Calculated properties

Crystal & Space group & Case & Functional & Remark & Result & expt. \\
\hline
Sc3Ti2N4 & C2/m, #12 & - & r²SCAN & - & formation energy from the elements -1.90 eV/atom & - \\
BaSrZrNbO6 & F-43m & - & PBEsol & - & formation energy from the elements -3.13 eV/atom & - \\
ScNi4Ge2 & P4_2/mnm, #136 & phosphorus interstitial defect (P_i) & r²SCAN & with the framework broken & binding energy of a single interstitial P atom -0.56 eV & - \\
LiMgIrGa & F-43m, #216 & neutral magnesium vacancy (VMg), Mg-rich & r²SCAN & - & formation energy E_f 0.97 eV & - \\
ScHf3N4 & Pm-3m, #221 & - & r²SCAN & - & formation energy from the elements -2.01 eV/atom & - \\
Fe2HfAl & Fm-3m & (100) surface & r²SCAN & - & surface formation energy 1.95 J/m² & - \\
HfTiN & Cmmm & (100) surface & the study of adsorption in HSE06+D4 (starting from r²SCAN's structures) & - & energy of adsorption of hydrogen from D4-corrected HSE06 -1.26 eV; energy of adsorption of chlorine from D4-corrected HSE06 -3.45 eV; E_ads(H) − E_ads(Cl) (HSE06+D4) 2.19 eV & - \\
TcIr2 & Cmcm & (001) surface & r²SCAN & - & work function 5.33 eV & - \\
CaGdO2 & R-3m & - & r²SCAN & - & formation energy from the elements -3.05 eV/atom & - \\
BiMg2O2(AsO4) & Cmcm & - & r²SCAN & - & cell volume per atom 13.0 A^3/atom & - \\
CaBe2Ge2-type SrPd2Sb2 & - & neutral antimony vacancy (VSb), Sb-rich & r²SCAN & - & formation energy E_f 1.06 eV & - \\
Mg2RhSi2 & C2/m & - & r²SCAN & - & mass per unit volume 4.14 g/cm3; energy above the convex hull of competing phases 11 meV/atom; E_coh 4.14 eV/atom; DOS at EF 0.26 per eV per atom & - \\
rock salt tin telluride & - & - & r²SCAN+rVV10 & - & cell volume per atom 31.7 A^3/atom & volume = 31.11 Å³/atom (diffraction) \\
BaSrCaWO6 & I-4, #82 & (110)-oriented surface & r²SCAN & from the mean of two faces 1.4 eV apart; about 1.3 eV more on a face of like energy & E_vac − E_CBM (semilocal DFT) 1.80 eV; E_vac − E_VBM (semilocal DFT) 5.33 eV & - \\
Sc2RuZn3 & R-3m, #166 & - & r²SCAN+rVV10 & - & formation energy from the elements -0.46 eV/atom & - \\
CsAlO2 & Fd-3m & - & r²SCAN+rVV10 & - & mass per unit volume 4.80 g/cm3; energy above the convex hull of competing phases -167 meV/atom; E_coh 5.39 eV/atom & - \\